Computed values

PBE predicts that BaSnP2O8 (space group C2/m) (-4.5% uniaxial strain along [010]) (remark: without LO-TO splitting) has a maximum zone-center phonon frequency (no LO-TO splitting) of 1140 cm⁻¹.
PBE0@PBE predicts that rock-salt SrSe (space group Fm-3m) has a calculated band gap of 3.87 eV. When it is measured, the band gap is 3.81 eV (NaCl structure, 2 K, indirect, X-Gamma).
PBE+D3(BJ) gives WMoS2Se2 (space group P3m1) (-1.2% biaxial strain in the (0001) plane) a strain-induced change in total energy of 4.402 meV atom⁻¹ and a mean biaxial stress (tension positive) of -3.234 GPa.
EAM (force field) predicts that Fe2CoPd5 (space group P4/mmm) has a B0 of 194 GPa.
HSE06 gives Zr4Co4BiSb3 (space group P-43m) a calculated band gap of 1.47 eV.
r2SCAN predicts that rock-salt HfN has a volume per atom of 11.5 A^3/atom. Experimentally, HfN (Fm-3m) has a volume of 11.53 Å³/atom (diffraction).
PET-OMat-S (machine-learned potential) predicts that ordered In0.5Ga0.5N (space group P3m1) has a B0 of 136 GPa.
PBEsol predicts that CoPt2Fe (space group R-3m) has a lattice constant a of 2.675 angstrom.
PBE+D3 predicts that gray antimony (Sb) has a volume per atom of 31.4 A^3/atom. Experiment gives it a volume of 30.21 Å³/atom (299 K, diffraction).
LDA predicts that CoCu (space group R-3m) (-0.75% uniaxial strain along [11-20]) has a net magnetization of 0.77 μB/atom.
PBE predicts that TiSi5C6 (space group P3m1) (remark: doubtful: it includes the strain energy of another functional's geometry) has an enthalpy of formation of -0.22 eV atom⁻¹.
PBE+D3 gives CdZn2O3 (space group Cm) (+3% uniaxial strain along [100]) a strain-induced change in total energy of 3.305 meV atom⁻¹ and a σ (uniaxial, tension positive) of 2.581 GPa.
PBEsol predicts that Na4AgF3Br2 (space group Immm) has a d_max from Br to its first coordination shell of 3.025 angstrom.
rigid-ion Morse (force field) predicts that Ba2ZrSnO6 (space group P4/mmm) (+3% biaxial strain in the (100) plane) has a volume per atom of 15.1 A^3/atom.
MS2 predicts that Ba2ScTaO6 (space group P4/mmm) (remark: doubtful) has an average electron effective mass of 0.45 m_0.
PBE predicts that Li2GaAlO4 (space group C2/m) (-3% biaxial strain in the (010) plane) has an average electron effective mass of 0.49 m_0.
LDA predicts that Sn2SrTi3O9 (space group Cmmm) (at 4 GPa) has a calculated band gap of 1.07 eV.
SevenNet-l3i5 (machine-learned potential) gives ScGaAl2O6 (space group R3) (R3 order with 100% unlike pairs) a volume per atom of 9.7 A^3/atom.
MACE-MPA-0 (machine-learned potential) gives HgHfCO (space group P3m1) a B0 of 118 GPa.
MACE-MPA-0 (machine-learned potential) gives TiVO4 (space group Pnc2) (-3.6% biaxial strain in the (100) plane) a strain-induced change in total energy of 27.18 meV atom⁻¹ and a mean biaxial stress (tension positive) of -12.01 GPa.
PBEsol gives YNiO3 (space group R3c) (on the lattice of BiNiO3) a calculated band gap of 0.00 eV.
HSE06 gives chalcopyrite CuGaSe2 a calculated lowest direct bandgap of 1.308 eV. When CuGaSe2 (I-42d) is measured, the band gap is 1.7 eV (experimental value quoted from Samanta).
PBE gives PdNi (space group Pm-3m) an enthalpy of formation of 0.07 eV atom⁻¹.
PBE predicts that Hf2TaNiSi4 (space group Pm) has a volume per atom of 15.6 A^3/atom.